{"compound": "Cd3S2Se", "space_group": "P3m1", "system": "Te substituting for Se (site 2 of 2), 1 in 6", "method": "PBEsol", "lattice constant a [Å]": 4.203, "lattice constant c [Å]": 20.57, "mean distance from the doped site to its 4 nearest neighbours [Å]": 2.762, "change in volume per atom [%]": 1.173}
{"compound": "(010)-oriented ordered In0.2Ga0.8P0.2Sb0.8 surface", "space_group": "Cm", "system": "6.4 Å thick", "method": "PBEsol", "surface energy [J/m2]": 0.56}
{"compound": "WTe2", "space_group": "Pmn21", "lab value": "a = 3.477, b = 6.249, c = 14.018 Å (single crystal, 113 K, single-crystal X-ray diffraction, on the paper's own axes)", "method": "PBE+D3(BJ)", "lattice constant a [Å]": 3.484, "lattice constant b [Å]": 6.262, "lattice constant c [Å]": 13.64}
{"compound": "Mo5Nb", "system": "(100) film, parent-cubic {111} orientation, thickness of about 8 Å, with replacement of the outermost molybdenum by tantalum", "method": "PBE", "density of states within about 0.2 eV of the Fermi level [states/eV per atom]": 0.963}
{"compound": "Ca3CdO4", "space_group": "Cmmm", "system": "Cl substituting for O (next to 5 Ca and 1 Cd), 1 in 16", "method": "MS2", "remark": "doubtful: it includes the strain energy of another functional's geometry", "substitution energy [eV]": 3.95}
{"compound": "(10-11)-oriented Al2LaPb2 surface", "space_group": "P-3m1", "system": "3.6 Å thick", "method": "PBE", "work function [eV]": 3.79}
{"compound": "(10-10)-oriented hcp cobalt surface", "space_group": "P6_3/mmc", "system": "6.5 Å thick", "lab value": "Co (β (HCP), P63/mmc): mean surface energy = 2.1 J/m²", "method": "SevenNet-l3i5 (machine-learned potential)", "surface energy [J/m2]": 2.22}
{"compound": "B12Ge2C", "space_group": "Cm", "method": "PBEsol", "remark": "doubtful", "hole mass (harmonic mean over directions) [m_e]": 0.813}
{"compound": "Al3C3Zn", "space_group": "R3m", "system": "neutral Va_Zn defect, 28-atom supercell", "method": "r2SCAN", "density of states within about 0.4 eV of the Fermi level [states/eV per atom]": 0.444}
{"compound": "(0001)-oriented N2Zr3 surface", "space_group": "R-3c", "system": "7.8 Å thick", "method": "PBEsol", "surface energy [J/m2]": 2.63}
{"compound": "(11-20)-oriented hexagonal molybdenum phosphide surface", "system": "9.6 Å thick", "method": "PBE", "work function [eV]": 4.44}
{"compound": "(110)-oriented rock-salt cesium chloride surface", "space_group": "Fm-3m", "system": "17.5 Å thick", "lab value": "CsCl (Pm-3m): ionisation energy = 7.71 eV (photoelectric threshold)", "method": "PBE", "ionization potential [eV]": 5.46}
{"compound": "TiSSe", "space_group": "P3m1", "system": "sheet, 1 layer", "method": "PBE+D3(BJ)", "cleavage energy [J/m2]": 0.53}
{"compound": "ordered Zn0.5Cd0.5S", "space_group": "P-4m2", "method": "PBEsol", "density [g/cm³]": 4.613, "mean distance to the nearest neighbour [Å]": 2.380, "mean distance from Cd to its 4 nearest neighbours [Å]": 2.503, "mean distance from Zn to its 4 nearest neighbours [Å]": 2.339}
{"compound": "NiSeTe", "space_group": "P3m1", "method": "PBEsol", "calculated band gap [eV]": 0.00}
{"compound": "(11-20)-oriented Al2InSb3 surface", "space_group": "P3m1", "system": "6.7 Å thick", "method": "HSE06@PBE", "calculated band gap [eV]": 0.66}